Simulation summary

crystal & symmetry & system & expt. & functional & remark & computed band gap Eg [eV] \\
\hline
CaMgAg4 & F-43m & - & - & WC & - & 0.0 \\
Pt3Au & #123 & - & - & r²SCAN+rVV10 & - & 0.0 \\
PVO4 & #141 & - & - & DFT (r2SCAN) & - & 0.0 \\
Al4S4TeSe & #44 & - & - & revM06 & - & 5.1 \\
LuSc3C2F4 & #8 & - & - & HSE06+D3(BJ) & - & 1.8 \\
LiAg3I4 & I-42m & +3% biaxial strain in the (001) plane & - & HISS+SOC & - & 3.2 \\
Ba4SnSiTe8 & #6 & - & - & HISS & - & 1.7 \\
In4P3N & #215 & - & - & DFT (PBEsol) & - & 0.0 \\
chalcopyrite-type ZnSnSb2 & - & (001) in-plane biaxial strain of +3.6%, no out-of-plane cell relaxation & unstrained ZnSnSb2 (chalcopyrite, I-42d): band gap = 0.4 eV & optPBE-vdW & - & 0.0 \\
beta-ZrSi & Cmcm & - & ZrSi (phase not stated): band gap = 0 eV (metallic, no gap) & HISS & - & 0.0 \\
RbKH2Cl4 & #97 & - & - & mTASK & - & 9.0 \\
B2 ScRu & - & - & - & AM05 & - & 0.0 \\
Pt2SSe3 & #8 & pressure: 4 GPa & - & HSE06+D3(BJ) & - & 0.0 \\
Li7Sb & #187 & at the lattice parameters of Mg7Sb & - & hybrid DFT (HSE06) & - & 0.0 \\
CdSnS2 & #12 & - & - & N12 & doubtful: the gap is so narrow that the bands may be crossed or inverted & 0.0 \\
ZnNi2V2O8 & Cmce & - & - & DD-r²SCANH & - & 4.0 \\
Nb2MoW & #40 & - & - & vdW-DF3-opt2 & - & 0.0 \\
Y2GeBrCl & #12 & - & - & DFT (LDA) & - & 0.0 \\
MgHg3Te4 & #215 & - & - & PBEsol+D3 & - & 0.2 \\
pyrite-type CoPS & - & - & CoPS (pyrite-type derivative, tetragonal): band gap = 0.4 eV (298 K) & DD-r²SCANH & - & 1.8 \\
GaAl2BN4 & #82 & - & - & DD-RSH-CAM & - & 5.0 \\
ScGaAl2N4 & #156 & +1% strain along the [0001] axis, no transverse cell relaxation & - & DFT (PBEsol) & - & 2.9 \\
Bi2O2Te & I4/mmm & +1.6% biaxial strain in the (110) plane, other dimensions held & - & r²SCAN+D4 & doubtful: the gap is so narrow that the bands may be crossed or inverted & 0.0 \\
Al3P2As & #186 & - & - & TM & - & 1.7 \\
β-AgAlO2 & - & +4.5% strain along the [001] axis, no transverse cell relaxation & unstrained AgAlO2 (Pna21): band gap = 2.8 eV (powder) & DFT (r2SCAN) & - & 1.3 \\
Zr3Sb & Pm-3m & on the lattice of Ti3Sb & - & hybrid DFT (HSE06) & - & 0.0 \\
CsTiO6Cl & #149 & (0001) in-plane biaxial strain of +2.4%, no out-of-plane cell relaxation & - & DFT (PBEsol) & - & 1.0 \\
LiO & #136 & -2% (001) biaxial strain & unstrained LiO (P63/mmc): optical gap = 3.0 eV (powder, 295 K, UV/Vis diffuse reflectance) & DFT (LDA) & - & 3.2 \\
Ga6P2AsSb3 & P3m1 & - & - & HISS+SOC & - & 0.2 \\
BaSrCdTeO6 & #8 & at the lattice parameters of BaSrZnTeO6 & - & RS-DDH & - & 4.4 \\
bcc SF6 & - & - & - & HSE06+D3 & - & 9.3 \\
KNaTa2O6 & Fm-3m & - & - & mBJ & - & 3.6 \\